When ZrSnS2Te2 (C2/m) is calculated with vdW-DF-C09, the density of states N(E) averaged over approximately EF ± 0.4 eV is 0.257 states/eV per atom.
We ran HSE06 on the (110) Rb2AcOsO6 surface (Fm-3m) (t_film = 9.2 Å) and found that its vacuum work function is 3.5 eV.
When the (100) Hf2AgZn2 surface (P4/mbm) (t_film = 10.0 Å) is calculated with r2SCAN, the vacuum work function is 3.7 eV.
We ran HSE06 on W(In) in indium pyrosilicate (Fd-3m) (substitution level 1/8) (remark: doubtful: it includes the strain energy of another functional's geometry) and found that its energy of substitution is 2.4 eV.
When ZrCoZn (P-62m) is calculated with OFR2, the density of states N(E) averaged over approximately EF ± 0.4 eV is 0.855 states/eV per atom.
When neutral Cu(Pt) (site 3 of 3) in Pt5Cu7 (C2/m) (platinum-rich, 36 atoms/cell) is calculated with r2SCAN, the formation energy E_f is 0.3 eV.
We ran r2SCAN+SOC on Ta(Ti) (site 3 of 3) in Ti5B6 (Cmmm) (substitution level 1/20) (remark: doubtful: the average over energy may be far from the value at the Fermi level itself, and can even change the other way) and found that its density of states N(E) averaged over approximately EF ± 0.4 eV is 0.405 states/eV per atom.
We ran vdW-DF-cx on cobalt monotelluride (P4/nmm) and found that its density of states N(E) averaged over approximately EF ± 0.4 eV is 0.979 states/eV per atom.
When Nb(Ti) (site 3 of 7) in Ti7Cu3Al4 (P4mm) (Nb doping level: 14.3%) is calculated with LDA, the density of states N(E) averaged over approximately EF ± 0.4 eV is 0.866 states/eV per atom.
When the (100) In4GaAsSb4 surface (I-4m2) (t_film = 9.0 Å) is calculated with HSE06, the calculated electronic band gap is 1.1 eV.
When FeZnSnO4 (Imma) is calculated with r2SCAN+rVV10, the density of states N(E) averaged over approximately EF ± 0.4 eV is 0.172 states/eV per atom, the spin polarization around the Fermi energy is -89.47 % and the largest local magnetic moment (spin contribution) is 3.598 μB.
We ran r2SCAN on the (010) lead hafnium oxide surface (P21/m) (t_film = 6.9 Å) and found that its calculated min. direct gap is 3.573 eV. Measurements on bulk PbHfO3 (perovskite, Pbam) find a band gap of 3.4 eV (optical measurement).
We ran PBEsol+DMFT on neutral V(Ti) (13-fold site) in Ti4MnCu (P4/mmm) (supercell of 24 atoms) and found that its maximum long-time d-shell magnetic moment in the paramagnetic phase is 1.881 μB and its max. d-shell μ_inst is 2.640 μB.
When the (10-10) Ta2IrAl3 surface (P63/mmc) (t_film = 13.3 Å) is calculated with HSE06 (remark: doubtful: it includes the strain energy of another functional's geometry), the surface energy per unit area is 2.0 J/m^2.
When the (100) K2MgGeS4 surface (C2) (t_film = 3.5 Å) is calculated with PBEsol, the ionization potential (IP) is 5.6 eV.
We ran r2SCAN on P(S) (site 2 of 4) in a sheet of TaMo3S4Se4 (substitution level 1/12) and found that its energy of substitution is 1.8 eV.